BaSb2Se4 (P21/c): calculated and measured properties

Volume. Calculations give 29.56 Å³/atom with r2SCAN+rVV10 and 30.59 Å³/atom with DFT (r2SCAN). In the lab it is 29.31 Å³/atom (diffraction).